Q: What does MACE-MPA-0+D3(BJ) (machine-learned potential) give for Au1 Cs2 Cu1 O4 (Amm2, #38) (remark: doubtful: it relaxed to a cell whose proportions differ from the given one's by over 8%)?
A: The B0 is 34 GPa.

Q: What does DFT-PBEsol give for Ga5 Sc1 Zn1 (P4/mmm, #123)?
A: The B0 is 70 GPa.

Task: estimate the PET-OMAD-S (machine-learned potential) result for In1 Li1 Sc2 (Cmcm, #63).
Answer: B0 54 GPa

Q: What does PET-OMat-S (machine-learned potential) give for Ga2 La1 Y1 (P4/mmm, #123)?
A: The B0 is 58 GPa.

Q: What does PET-OMat-S (machine-learned potential) give for Al1 As1 In2 N2 (P3m1, #156)?
A: The B0 is 87 GPa.

Q: What does DFT-PBEsol give for Ag2 Ga1 In1 Se1 Te3 (P1, #1)?
A: The B0 is 49 GPa.

Q: What does DFT (r2SCAN) give for In1 La1 N1 Y2 (P4/mmm, #123)?
A: The B0 is 83 GPa.

Task: estimate the EAM (force field) result for Ag1 Cu8 (I4/mmm, #139).
Answer: B0 115 GPa

Q: What does DFT-PBEsol give for Sc2SbSe (R-3m)?
A: The B0 is 79 GPa.

When Bi1 Sb1 Se2 Te1 (alloy, R-3m) is measured, the bulk modulus is 46.5 GPa (high-pressure X-ray diffraction).
Task: estimate the rVV10 result for Bi1 Sb1 Se2 Te1 (P2_1/m, #11).
Answer: B0 35 GPa

Q: What does DFT-PBEsol give for Y2ScNiCu2Al3 (Amm2)?
A: The B0 is 97 GPa.

Task: estimate the EAM (force field) result for Cu2 Ni3 Pt1 (C2/m, #12).
Answer: B0 185 GPa

Q: What does DFT-PBEsol give for HfTa2C3 (Immm)?
A: The B0 is 313 GPa.

Task: estimate the SevenNet-0 (machine-learned potential) result for O2 Rb2 Zn1 (I4/mmm, #139).
Answer: B0 21 GPa

Q: What does PET-OMat-S (machine-learned potential) give for MgZn4SeTe4 (R3m)?
A: The B0 is 42 GPa.

Task: estimate the PET-OMat-S+D3(BJ) (machine-learned potential) result for RbCdSbBr2Cl4 (C2).
Answer: B0 15 GPa

Task: estimate the PET-OMat-S (machine-learned potential) result for MgCd3Hg2Se2Te4 (P1).
Answer: B0 36 GPa

Task: estimate the PET-MAD-S 1.6 (machine-learned potential) result for Al4PAs2Sb (Pmm2).
Answer: B0 64 GPa

Q: What does DFT-PBEsol give for Ni1 Rh4 (I4/m, #87)?
A: The B0 is 282 GPa.

Task: estimate the MACE-MPA-0 (machine-learned potential) result for Hg3 Mg1 S2 Se2 (R3m, #160).
Answer: B0 44 GPa

Task: estimate the MACE-MPA-0 (machine-learned potential) result for Pt7 Sc1 (Fm-3m, #225).
Answer: B0 215 GPa

Q: What does PET-OMat-S (machine-learned potential) give for Al1 Cr2 N3 Y6 (C2/m, #12) (remark: not the ground state)?
A: The B0 is 72 GPa.

Task: estimate the PET-OMat-S (machine-learned potential) result for As2 In4 P1 Sb1 (R3m, #160).
Answer: B0 45 GPa

Q: What does DFT-PBEsol give for Ga3AlAsSbP2 (Pmm2)?
A: The B0 is 72 GPa.

Q: What does DFT (r2SCAN) give for WC-type ZrSe (P-6m2)?
A: The B0 is 126 GPa.

Q: What does MACE-MPA-0 (machine-learned potential) give for As1 Br6 Li2 Tl1 (R-3, #148)?
A: The B0 is 15 GPa.

Q: What does hybrid DFT (HSE06) give for Cu2 Mg3 Rh1 (P4/mmm, #123)?
A: The B0 is 80 GPa.

Task: estimate the DFT-PBEsol result for N2 Nb1 V1 (Pmc2_1, #26).
Answer: B0 339 GPa

Q: What does DFT-PBEsol give for Co2 Cr1 (Fmmm, #69) (remark: doubtful: it relaxed to a cell whose proportions differ from the given one's by over 8%)?
A: The B0 is 286 GPa.

Task: estimate the DFT-PBEsol result for Ga2 Nb1 Zr3 (Fmm2, #42).
Answer: B0 130 GPa

Q: What does DFT-PBEsol give for Ag1 Br3 Fr4 (Cmmm, #65)?
A: The B0 is 11 GPa.

Task: estimate the DFT-PBEsol result for Ge2 Mg1 O5 (Cmcm, #63).
Answer: B0 172 GPa